compound; symmetry; case; method; remark; result; observed
B₂CoFe; P2₁/m, monoclinic; [100] axis strained uniaxially by +2%; DFT-LDA; -; "density of states within about 0.2 eV of the Fermi level 0.637 states/eV per atom; spin polarisation near the Fermi level -68.48 %; largest spin moment on one atom 1.208 μB"; -
Mo₂PtRh; Pmm2, orthorhombic; -0.8% (100) biaxial strain; DFT (PBEsol); -; "density of states within about 0.2 eV of the Fermi level 0.837 states/eV per atom; energy relative to the unstrained cell 2.154 meV/atom; mean in-plane stress, positive in tension -2.994 GPa"; -
GeMoSi₃Ta; P4mm, tetragonal; -; DFT-LDA; -; density of states within about 0.2 eV of the Fermi level 0.239 states/eV per atom; -
ordered TaGe₀.₅Si₁.₅; C2, monoclinic; -; DFT-LDA; -; density of states within about 0.2 eV of the Fermi level 0.334 states/eV per atom; -
H₂Pd₂Th; P6/mmm, hexagonal; fixed ThNi₂H₂ cell; r2SCAN meta-GGA; -; density of states within about 0.2 eV of the Fermi level 0.344 states/eV per atom; -
ordered Hf₀.₅Ti₀.₅N; P-6m2, hexagonal; -; DFT (PBE); -; density of states within about 0.2 eV of the Fermi level 0.284 states/eV per atom; -
N₂Zr; Fm-3m, cubic; at a pressure of 6 GPa; DFT (PBEsol); -; "density of states within about 0.2 eV of the Fermi level 0.912 states/eV per atom; mean Fermi velocity 4.675 10⁵ m/s"; -
B2 iron monoaluminide; -; +0.8% (001) biaxial strain; DFT (PBE); -; "density of states within about 0.2 eV of the Fermi level 1.125 states/eV per atom; mean Fermi velocity 3.028 10⁵ m/s; spin polarisation near the Fermi level -75.58 %; largest spin moment on one atom 0.753 μB; energy relative to the unstrained cell 1.211 meV/atom; mean in-plane stress, positive in tension 1.963 GPa"; unstrained FeAl (Pm-3m): ordered moment = 0 μB (for Fe)
MnP-type PdGe; Pnma; +2.4% shear strain between [100] and [001]; DFT (PBE); -; "density of states within about 0.2 eV of the Fermi level 0.264 states/eV per atom; energy relative to the unstrained cell 2.309 meV/atom; shear stress 1.829 GPa"; -
Co₃GaMn₃Pb; P4mm, tetragonal; fixed Mn₃Co₃GaGe cell; optB86b-vdW; -; "density of states within about 0.2 eV of the Fermi level 1.078 states/eV per atom; spin polarisation near the Fermi level -7.62 %; largest spin moment on one atom 2.385 μB"; -
CoNi₂Si₆; Immm, orthorhombic; at a pressure of 10 GPa; DFT (PBEsol); -; density of states within about 0.2 eV of the Fermi level 0.124 states/eV per atom; -
SeTe₂Y₄; R-3m, rhombohedral; -; DFT (PBEsol); -; density of states within about 0.2 eV of the Fermi level 0.897 states/eV per atom; -
Al₆Co₂Ir; P4/mmm, tetragonal; at a pressure of 4 GPa; DFT-LDA; -; density of states within about 0.2 eV of the Fermi level 0.385 states/eV per atom; -
ordered Rb₀.₅K₁.₅Se; P6/mmm, hexagonal; -; DFT (PBEsol); doubtful; density of states within about 0.2 eV of the Fermi level 0.120 states/eV per atom; -
Ni4N; Pm-3m; -; DFT (PBEsol); -; "density of states within about 0.2 eV of the Fermi level 1.587 states/eV per atom; spin polarisation near the Fermi level -54.10 %; largest spin moment on one atom 0.696 μB"; -
Ge₂NbSn; P-4m2, tetragonal; -; DFT (PBE); -; "density of states within about 0.2 eV of the Fermi level 0.771 states/eV per atom; mean Fermi velocity 3.508 10⁵ m/s; shear modulus (Hill average) 5.64 GPa; Young's modulus (Hill average) 16.35 GPa; elastic constant C11 62.71 GPa; elastic constant C12 48.18 GPa"; -